DFT results

Q: What does hybrid DFT (HSE06) give for CF-type monocalcium aluminate?
A: The electronic permittivity is 3.26, the refractive index is 1.80, the birefringence is 0.010, the reflectance below the gap is 0.082 and the electronic polarisability is 6.75 Å³ per formula unit.
In experiments on CaAl2O4 (P21/c), the refractive index is 1.643 (at 589 nm) and the size of the birefringence is 0.02 (single crystal, at 589 nm).

Q: What does DFT (r2SCAN) give for orthorhombic ZrP2O7 (zirconium pyrophosphate) [Pnnm] (remark: has imaginary modes)?
A: The electronic permittivity is 2.68, the refractive index is 1.64, the birefringence is 0.028, the reflectance below the gap is 0.058, the electronic polarisability is 13.4 Å³ per formula unit and the highest polar longitudinal frequency is 1278 cm-1.

Q: What does hybrid DFT (HSE06) give for tetragonal SrB2C2 [I4/mcm]?
A: The electronic permittivity is 10.2, the refractive index is 3.20, the birefringence is 0.983, the reflectance below the gap is 0.274 and the electronic polarisability is 10.7 Å³ per formula unit.

Task: estimate the DFT (r2SCAN) result for AgAlSi2O6 [C2/c].
Answer: electronic permittivity 2.73, ionic permittivity 3.53, refractive index 1.65, birefringence 0.046, reflectance below the gap 0.061 and electronic polarisability 11.4 Å³ per formula unit

Q: What does hybrid DFT (HSE06) give for rhombohedral Cu3TaTe3S [R3m]?
A: The electronic permittivity is 7.37, the refractive index is 2.71, the birefringence is 0.143, the reflectance below the gap is 0.213 and the electronic polarisability is 31.6 Å³ per formula unit.

Task: estimate the hybrid DFT (HSE06) result for orthorhombic La3InSe6 [Cmc21].
Answer: electronic permittivity 6.37, refractive index 2.52, birefringence 0.087, reflectance below the gap 0.187 and electronic polarisability 46.0 Å³ per formula unit

Task: estimate the hybrid DFT (HSE06) result for RbCdCl3 [Pnma].
Answer: electronic permittivity 2.93, refractive index 1.71, birefringence 0.039, reflectance below the gap 0.069 and electronic polarisability 12.4 Å³ per formula unit
Measurements on it find a refractive index of 1.696 (powder, at 589 nm, middle principal value, grain immersion in white light).

Q: What does r²SCAN and r²SCAN+rVV10 give for triclinic C12H12Br2CdN2O2 [P-1]?
A: The electronic permittivity is 3.34, the ionic permittivity is 1.47, the refractive index is 1.83, the birefringence is 0.334, the reflectance below the gap is 0.086 and the electronic polarisability is 32.8 Å³ per formula unit.

Task: estimate the hybrid DFT (HSE06) result for orthorhombic BaSrPdF6 [Aea2].
Answer: electronic permittivity 2.35, refractive index 1.53, birefringence 0.031, reflectance below the gap 0.044 and electronic polarisability 11.2 Å³ per formula unit

Task: estimate the DFT (r2SCAN) result for CaGa2O(BO3)2 [R32] (remark: has imaginary modes).
Answer: electronic permittivity 2.58, refractive index 1.61, birefringence 0.042, reflectance below the gap 0.054, electronic polarisability 13.6 Å³ per formula unit and highest polar longitudinal frequency 1386 cm-1

Task: estimate the hybrid DFT (HSE06) result for tetragonal Na5Dy4Si4O16F [I-4].
Answer: electronic permittivity 2.88, refractive index 1.70, birefringence 0.012, reflectance below the gap 0.067 and electronic polarisability 33.0 Å³ per formula unit

Task: estimate the hybrid DFT (HSE06) result for triclinic SrMn2(PO4)2 [P-1].
Answer: electronic permittivity 2.76, refractive index 1.66, birefringence 0.015, reflectance below the gap 0.062 and electronic polarisability 15.2 Å³ per formula unit

Task: estimate the hybrid DFT (HSE06) result for La2HfN2Te2 [I4/mmm].
Answer: electronic permittivity 9.29, refractive index 3.05, birefringence 0.059, reflectance below the gap 0.256 and electronic polarisability 28.1 Å³ per formula unit

Task: estimate the hybrid DFT (HSE06) result for monoclinic Sr6Y2Al4O15 [C2].
Answer: electronic permittivity 3.13, refractive index 1.77, birefringence 0.017, reflectance below the gap 0.077 and electronic polarisability 38.5 Å³ per formula unit

Q: What does hybrid DFT (HSE06) give for monoclinic ZrTiO4 (zirconium titanate) [P2/c]?
A: The electronic permittivity is 5.19, the refractive index is 2.28, the birefringence is 0.147, the reflectance below the gap is 0.152 and the electronic polarisability is 8.85 Å³ per formula unit.
In the lab, ZrTiO4 (Pbcn) shows a refractive index of 2.2 (film, at 500 nm).

Task: estimate the hybrid DFT (HSE06) result for tetragonal HfZrO4 (HZO) [I41md].
Answer: electronic permittivity 4.52, refractive index 2.13, birefringence 0.099, reflectance below the gap 0.130 and electronic polarisability 8.66 Å³ per formula unit

Task: estimate the r²SCAN and r²SCAN+rVV10 result for rhombohedral SrCaS2 [R-3m].
Answer: electronic permittivity 4.46, ionic permittivity 5.96, refractive index 2.11, birefringence 0.001, reflectance below the gap 0.128 and electronic polarisability 12.8 Å³ per formula unit

Task: estimate the hybrid DFT (HSE06) result for CH5MnO4P [Pnma].
Answer: electronic permittivity 2.47, refractive index 1.57, birefringence 0.029, reflectance below the gap 0.049 and electronic polarisability 9.28 Å³ per formula unit

Task: estimate the hybrid DFT (HSE06) result for hexagonal HgP2 [P63/mmc].
Answer: electronic permittivity 19.6, refractive index 4.43, birefringence 1.018, reflectance below the gap 0.399 and electronic polarisability 13.9 Å³ per formula unit

Q: What does hybrid DFT (HSE06) give for rhombohedral GaAlP2 [R3m]?
A: The electronic permittivity is 8.05, the refractive index is 2.84, the birefringence is 0.005, the reflectance below the gap is 0.229 and the electronic polarisability is 13.7 Å³ per formula unit.

Q: What does DFT (r2SCAN) give for tetragonal LiGeBO4 [I-4]?
A: The electronic permittivity is 2.87, the ionic permittivity is 3.41, the refractive index is 1.69, the birefringence is 0.011, the reflectance below the gap is 0.066 and the electronic polarisability is 6.41 Å³ per formula unit.
As measured, it has a refractive index of 1.6914 (at 589 nm, greatest principal value).

Task: estimate the hybrid DFT (HSE06) result for scheelite-type silver perrhenate.
Answer: electronic permittivity 3.88, refractive index 1.97, birefringence 0.010, reflectance below the gap 0.107 and electronic polarisability 9.75 Å³ per formula unit

Task: estimate the r²SCAN+U and HSE06 result for monoclinic Ti2Si2O7 [C2/m] (remark: has imaginary modes).
Answer: electronic permittivity 3.45, refractive index 1.86, birefringence 0.055, reflectance below the gap 0.090, electronic polarisability 13.0 Å³ per formula unit and highest polar longitudinal frequency 1242 cm-1

Task: estimate the DFT (r2SCAN) result for SrAl2C2 [P-3m1].
Answer: electronic permittivity 8.66, ionic permittivity 10.7, refractive index 2.94, birefringence 0.183, reflectance below the gap 0.243 and electronic polarisability 12.1 Å³ per formula unit